Calculated properties

Task: estimate the PET-MAD-S 1.6+D3(BJ) (machine-learned potential) result for chalcopyrite AgGaS2 (+3.6% isotropic strain within the (100) plane).
Answer: atomic volume 21.5 Å³ per atom
Experimentally, unstrained AgGaS2 (I-42d) has a volume of 21.15 Å³/atom (diffraction).